At the MACE-MPA-0+D3(BJ) (machine-learned potential) level, Sb2Se2Te (R3m) shows an atomic volume of 27.9 Å³ per atom. When it is measured, the volume is 28.79 Å³/atom (diffraction).
At the HSE06@PBE level, a sheet of SnPtS2Se2 (Pm) (2 layers) shows a computed E_gap of 1.52 eV.